First-principles data

CsCu2Cl3 (Cmcm), +4.5% (001) biaxial strain
functional: GGA-PBE
calculated smallest direct gap: 1.912 eV
lab value: CsCu2Cl3 (Cmcm): optical gap 4.33 eV (film, 90 K, optical absorption)

Sr2ZrSnO6 (P4/mmm)
functional: r²SCAN
calculated smallest direct gap: 3.849 eV